compound; space group; functional; remark; log moment slope with log volume; hydrostatic bulk modulus [GPa]; lab value
VMn2Ru3; P4/mmm; DFT (r2SCAN); -; 0.75; 217; -
YSc2Mg2; Cmcm; DFT (r2SCAN); -; 0.32; 48.3; -
FeGe3; P-1; DFT (r2SCAN); -; 10.4; 76.6; -
Sc3Zn4Ga2; C2/m; DFT (r2SCAN); -; -0.83; 87.2; -
Ti2RhPt9; P4/mmm; DFT (r2SCAN); -; 7.19; 254; -
Ce2RhIn8; P4/mmm; DFT (r2SCAN); -; 0.55; 66.3; bulk modulus = 71.4 GPa (tetragonal Ho2CoGa8 type, powder, 295 K, high-pressure x-ray diffraction)
Ni6AlGe; P4/mmm; DFT (r2SCAN); -; 1.28; 208; -
HfTiRuIr; F-43m; DFT (r2SCAN); -; 6.39; 213; -
FeNi6Pt; P4/mmm; DFT (r2SCAN); -; 0.68; 217; -
Co2MnGe; P4/mmm; DFT (r2SCAN); -; 0.31; 207; -
NiPd3Au4; I4/mmm; DFT (r2SCAN); -; 1.14; 165; -
TiPtP; P-62m; DFT (r2SCAN); -; 2.70; 189; -
VCr; Pm-3m; DFT (r2SCAN); -; 4.12; 135; -
Ba3MgPt2O9; P63/mmc; DFT (r2SCAN); -; 0.05; 114; -
CeNi2As2; P4/nmm; DFT (r2SCAN); -; 1.31; 122; -
Rh4Pt3; Imm2; DFT (r2SCAN); -; 19.4; 270; -
Co6Ge2Si; Amm2; DFT (r2SCAN); -; 1.07; 191; -
Y4Fe7Ge6; Im-3m; DFT (r2SCAN); -; 0.87; 93.6; -
MgV2Pd9; P4/mmm; DFT (r2SCAN); -; 1.76; 167; -
NdCrAsO; P4/nmm; DFT (r2SCAN); 4f moments left out; 0.64; 80.9; -
Co2Ni8Pt; C2/m; DFT (r2SCAN); -; 0.59; 224; -
Sr6Ni2RuO12; C2/m; r²SCAN+U; -; 0.95; 121; -
LaCo2Ni; R3m; DFT (r2SCAN); -; 0.99; 87.2; -
Ba2YV3O8; Pmmm; r²SCAN+U; -; 0.58; 132; -